In3AlPAs3 (R3m), +0.75% biaxial strain in the (0001) plane by DFT-LDA → volume 26 Å³ per atom
Al8C3Si3 (Cm), +1% biaxial strain in the (001) plane by DFT (PBE) (remark: doubtful) → energy relative to the unstrained cell 1.818 meV/atom
In1 N5 Sc4 (C2/m), +2% uniaxial deformation along [100], cell otherwise fixed by DFT (PBEsol) → energy relative to the unstrained cell 5.499 meV/atom, uniaxial stress, positive in tension 7.892 GPa
In2Ga6Te3Se5 (P3m1) by DFT-LDA (remark: doubtful: the gap is so narrow that the bands may be inverted) → electron effective mass 0.07 electron masses
Ga1 P1 by DFT (PBE) → calculated band gap 1.5 eV; vs experiment: band gap = 2.3 eV (p-type)
Ag1 Au1 Pt2 (C2/m) by DFT (PBEsol) → volume 16 Å³ per atom
Au1 Pd3 (Pm$\bar{3}$m), lattice parameters set to Ag$_{3}$Au values by DFT (PBE) (remark: doubtful) → mean Fermi velocity 2.251 10⁵ m/s
Cu1 Ga1 Te2 (I4$_{1}$/amd) by PET-MAD-S 1.6 (machine-learned potential) → shear modulus (Hill average) 29.31 GPa, Young's modulus (Hill average) 75.84 GPa, energy relative to the I-42d structure 266.4 meV/atom, Poisson's ratio (Hill average) 0.294, longitudinal speed of sound in a polycrystal 3.761 km/s, transverse speed of sound in a polycrystal 2.033 km/s; vs experiment: Cu1 Ga1 Te2 (I-42d): longitudinal speed of sound = 3.985 km/s (polycrystal, ultrasonic pulse-echo), transverse speed of sound = 2.072 km/s; Cu1 Ga1 Te2 (chalcopyrite, I-42d): Young's modulus = 60.4 GPa (ultrasound)
Mg2HgSn2S5 (I4/mmm) by DFT (r2SCAN) → calculated band gap 0.0 eV
Cr1 Fe1 Hg1 Zn1 (P4mm) by SevenNet-0 (machine-learned potential) (remark: not the ground state) → bulk modulus 118 GPa
Al1 In2 N3 (P3m1) by DFT (PBE) → volume 14 Å³ per atom
Ca2MgPbGe2 (P-4m2), +2.4% biaxial strain in the (110) plane by revPBE (remark: doubtful) → density of states within about 0.2 eV of the Fermi level 0.176 states/eV per atom